Calculated properties

r2SCAN+rVV10 predicts that La2ScInO6 (No. 14) (remark: doubtful: it includes the strain energy of another functional's geometry) has an enthalpy of formation of -3.39 eV atom⁻¹. PET-MAD-S 1.6 (machine-learned potential) gives Mg6Al3BS12 (No. 6) an enthalpy of formation of -1.41 eV atom⁻¹. PBE predicts that Rb3Bi (P63/mmc) has an enthalpy of formation of -0.35 eV atom⁻¹. PET-OMat-S (machine-learned potential) predicts that IrNiSi2 (Pmn21) has an enthalpy of formation of -0.60 eV atom⁻¹. PBE predicts that Hg3SnS4 (No. 65) has an enthalpy of formation of -0.12 eV atom⁻¹. PBEsol gives In6Al2Te7S (Amm2) an enthalpy of formation of -0.34 eV atom⁻¹. PBEsol predicts that Ca2Cu3O5 (No. 71) has an enthalpy of formation of -1.57 eV atom⁻¹. PBE predicts that TeSe5 (C2) has an enthalpy of formation of 0.00 eV atom⁻¹. PBEsol predicts that Pt2Mo-type MoNi2 has an enthalpy of formation of -0.11 eV atom⁻¹. PBEsol predicts that Hf2Zr2NbC3N2 (Imm2) has an enthalpy of formation of -1.33 eV atom⁻¹. PET-OMAD-S (machine-learned potential) predicts that barium dichloride (No. 62) has an enthalpy of formation of -2.60 eV atom⁻¹. When it is measured, the formation enthalpy is -855 kJ/mol (298 K). optB88-vdW predicts that a sheet of WReS4 (Cm) (1 layer) has an enthalpy of formation of -0.67 eV atom⁻¹. LDA gives LiBiHf2O6 (No. 146) an enthalpy of formation of -3.06 eV atom⁻¹. PBE+D3(BJ) predicts that InAsS4 (P2/m) has an enthalpy of formation of -0.20 eV atom⁻¹. PBE predicts that In4PAs3 (No. 8) has an enthalpy of formation of -0.25 eV atom⁻¹. PBE gives Zr6CoAlGa (No. 174) (remark: doubtful: it includes the strain energy of another functional's geometry) an enthalpy of formation of -0.38 eV atom⁻¹. PBEsol predicts that HfNb2WO8 (No. 47) has an enthalpy of formation of -2.64 eV atom⁻¹. r2SCAN+rVV10 predicts that a sheet of SnBiSbTe4 (No. 160) (1 ML) (remark: doubtful: it includes the strain energy of another functional's geometry) has an enthalpy of formation of -0.18 eV atom⁻¹. PW91 gives CoNiGeSi (No. 11) (remark: doubtful: it includes the strain energy of another functional's geometry) an enthalpy of formation of -0.37 eV atom⁻¹. PBEsol predicts that Sn3Ge3P2N6 (No. 174) has an enthalpy of formation of 0.22 eV atom⁻¹. r2SCAN gives LaOBiTe2 (No. 129) an enthalpy of formation of -1.72 eV atom⁻¹. r2SCAN predicts that W4Se5Te3 (No. 156) (remark: doubtful: it includes the strain energy of another functional's geometry) has an enthalpy of formation of -0.35 eV atom⁻¹. PET-OMAD-S (machine-learned potential) gives HfZr2N3 (No. 164) an enthalpy of formation of -1.97 eV atom⁻¹. LDA gives Hf2O2STe (P21) an enthalpy of formation of -2.51 eV atom⁻¹. LDA predicts that Ga2PSb (P3m1) has an enthalpy of formation of -0.20 eV atom⁻¹. MACE-MPA-0+D3(BJ) (machine-learned potential) predicts that CdZnPbO4 (Pmma) has an enthalpy of formation of -1.28 eV atom⁻¹. PET-OMat-S (machine-learned potential) gives Mg3ZnCd2Te6 (No. 8) an enthalpy of formation of -0.67 eV atom⁻¹. PBE predicts that Bi3Ni3S8 (No. 166) has an enthalpy of formation of -0.16 eV atom⁻¹. r2SCAN predicts that zinc-blende gallium monophosphide (No. 216) has an enthalpy of formation of -0.53 eV atom⁻¹. In experiments on it, the formation enthalpy is -102 kJ/mol (cubic). SCAN gives zinc-blende gallium(III) antimonide (No. 216) (remark: doubtful: it includes the strain energy of another functional's geometry) an enthalpy of formation of -0.15 eV atom⁻¹. In the lab, GaSb (F-43m) shows a formation enthalpy of -41.9 kJ/mol. PBEsol gives TiSn2S6 (No. 12) (remark: doubtful: it includes the strain energy of another functional's geometry) an enthalpy of formation of -0.70 eV atom⁻¹. r2SCAN predicts that chromium orthoniobate (No. 119) has an enthalpy of formation of -2.68 eV atom⁻¹.